{"compound": "AuAg2", "space_group": "P-3m1", "method": "DFT (PBEsol)", "average volume per atom [Å3/atom]": 16.7}
{"compound": "Mo2TiHfO10", "space_group": "P-1", "system": "under uniaxial strain of +2.4% in the [001] direction", "method": "r2SCAN meta-GGA", "average volume per atom [Å3/atom]": 15.5}
{"compound": "Sn3CdPb2S6", "space_group": "C2/m", "method": "DFT (PBEsol)", "average volume per atom [Å3/atom]": 24.0}
{"compound": "Pd3ScZn2", "space_group": "P4/mmm", "method": "vdW-DF-C09", "average volume per atom [Å3/atom]": 14.9}
{"compound": "Sn6AgCo", "space_group": "R-3", "method": "DFT (PBEsol)", "average volume per atom [Å3/atom]": 23.6}
{"compound": "C50H48N6Se2", "space_group": "P-1", "method": "rVV10", "average volume per atom [Å3/atom]": 9.8}
{"compound": "Al3Ni3PtCo", "space_group": "Amm2", "method": "r2SCAN meta-GGA", "average volume per atom [Å3/atom]": 12.0}
{"compound": "Ti4Ge2SnPb", "space_group": "P2/m", "method": "DFT-LDA", "average volume per atom [Å3/atom]": 18.6}
{"compound": "Cs2MgCdAg2S4", "space_group": "C222", "method": "DFT (PBEsol)", "average volume per atom [Å3/atom]": 26.9}
{"compound": "Zn2Mg2HgSeTe4", "space_group": "Cm", "system": "(010) biaxial strain, ε = +2%", "method": "r2SCAN meta-GGA", "average volume per atom [Å3/atom]": 31.3}
{"compound": "GdC2", "space_group": "C2/c", "method": "HSE12s", "average volume per atom [Å3/atom]": 14.7}
{"compound": "Ba2Sr2SiGe", "space_group": "P-4m2", "method": "vdW-DF-C09", "average volume per atom [Å3/atom]": 38.5}
{"compound": "SiO2", "space_group": "Cc", "system": "-0.75% biaxial strain in the (001) plane", "lab value": "unstrained SiO2 (Cc): volume 14.74 Å³/atom (diffraction)", "method": "non-SCC DFTB (tight binding)", "average volume per atom [Å3/atom]": 14.1}
{"compound": "WSSe", "space_group": "R3m", "method": "rVV10", "average volume per atom [Å3/atom]": 19.9}
{"compound": "HfAg3NaTe4", "space_group": "P-43m", "system": "under uniaxial strain of +1.6% in the [001] direction", "method": "HSE06 hybrid DFT", "average volume per atom [Å3/atom]": 33.3}
{"compound": "CoRhMo2", "space_group": "P4/mmm", "method": "MACE-MPA-0 (machine-learned potential)", "average volume per atom [Å3/atom]": 14.0}